DFT results

marcasite-type RuP2 / vdW-DF2 / formation enthalpy -0.45 eV atom⁻¹
kyawthuite (BiSbO4) / rVV10 / lattice parameter a 12.177 angstrom / lattice constant b 5.028 angstrom / c 5.579 angstrom / lattice parameter β 106.24 degrees [lab value: b = 4.889 Å (powder XRD, on the paper's own axes)]
cubic perovskite SrGeO3 / B3LYP / bulk modulus K 178 GPa [lab value: bulk modulus 194 GPa (powder X-ray diffraction in a diamond anvil cell)]
EuZn2P2 (space group P-3m1) / vdW-DF2 / average volume per atom 21.9 Å³/atom
SbTeI (space group C2/m) / revPBE (remark: it relaxed far from the starting structure) / average volume per atom 53.7 Å³/atom [lab value: volume 34.63 Å³/atom (diffraction)]
lacunar spinel GaMo4S8 (space group F-43m) / revPBE / lattice parameter a 9.885 angstrom [lab value: a = 9.73 Å (single crystal, X-ray diffraction)]
Co2TiSi (space group Fm-3m) / optB86b-vdW / average volume per atom 11.7 Å³/atom
spinel ZnFe2O4 (space group Fd-3m) / RPBE / single-crystal elastic constant C33 194 GPa / single-crystal elastic constant C44 75.0 GPa / single-crystal elastic constant C66 75.0 GPa [lab value: C44 75.9 GPa (single crystal, 0 K, ultrasound velocity)]
zircon-type EuVO4 / r2SCANh / lattice parameter a 7.227 angstrom / c 6.346 angstrom [lab value: a = 7.21, c = 6.36 Å (powder XRD)]
FeSi-type PdGa / SCAN / P-wave velocity 4.81 km/s / shear-wave speed 2.46 km/s / ΘD 336 K
zircon-type YAsO4 (space group I4_1/amd) / r2SCAN / formation enthalpy -2.62 eV atom⁻¹
antifluorite Li2Se / LDA / formation enthalpy -1.31 eV atom⁻¹ [lab value: formation enthalpy -442.3 kJ/mol (calorimetry)]
GdPd (space group Cmcm) / vdW-DF-cx (remark: in its own antiferromagnetic order) / net spin moment 0.00 μB/atom
Pd3P2S8 (space group P-3m1) / AM05 / lattice parameter a 7.132 angstrom / c 7.535 angstrom [lab value: a = 6.836, c = 7.239 Å (diffraction)]
melilite-type Sr2MgSi2O7 / RPBE / formation enthalpy -2.83 eV atom⁻¹ [lab value: formation enthalpy -921.74 kcal/mol (298 K)]
rock-salt KBr / vdW-DF-cx / long-wavelength transverse optical (TO) phonon frequency 113 cm^-1 [lab value: zone-centre TO phonon 116 cm⁻¹ (single crystal)]
Ba5Ta4O15 (space group P-3m1) / PBEsol / formation enthalpy -3.12 eV atom⁻¹
LaNiC2 (space group Amm2) / AM05 / lattice parameter a 3.948 angstrom / lattice constant b 4.526 angstrom / c 6.028 angstrom [lab value: a = 3.957, b = 4.561, c = 6.199 Å (orthorhombic CeNiC2 type, 300 K, neutron powder diffraction, on the paper's own axes)]
orthorhombic BaH2 / HSE06+D3 / formation enthalpy -0.66 eV atom⁻¹ [lab value: formation enthalpy -179 kJ/mol (at 298 K, by solution calorimetry)]
BiSeI (space group Pnma) / PBEsol / average volume per atom 32.0 Å³/atom [lab value: volume 32.34 Å³/atom (293 K, diffraction)]
rutile CrO2 (space group P42/mnm) / BLYP / formation enthalpy -2.03 eV atom⁻¹ [lab value: formation enthalpy -599 kJ/mol (298 K, thermochemical tables)]
wurtzite BeO (space group P6_3mc) / MS2 / isotropic modulus of rigidity 166 GPa / Young's modulus (isotropic average) 399 GPa / Poisson's ratio (polycrystalline average) 0.205 / single-crystal elastic constant C11 461 GPa / single-crystal elastic constant C12 124 GPa / single-crystal elastic constant C13 89.2 GPa [lab value: shear modulus 143 GPa (ceramic, not fully dense, 2.84 g/cm3, ultrasonic velocity), Young's modulus 386 GPa (α, 99.5% BeO ceramic), Poisson's ratio 0.26 (ceramic), C11 470 GPa (bromellite), C12 125 GPa (from X-ray data), C13 88.4 GPa (bromellite, single crystal)]
tetragonal CsAuI3 perovskite / r2SCANh / calculated band gap 1.25 eV [lab value: optical gap 1.31 eV (distorted perovskite, optical reflectivity)]
CsLaP4O12 (space group P2_1) / LDA / average volume per atom 15.8 Å³/atom [lab value: volume 16.23 Å³/atom (293 K, diffraction)]